First-principles data

Formula  Case  observed  Method  Volume per atom [A^3/atom]
B1 OZn  -0.75% biaxial strain in the (110) plane  unstrained OZn (P63mc): volume 11.90 Å³/atom (293 K, diffraction)  DFT (r2SCAN)  9.7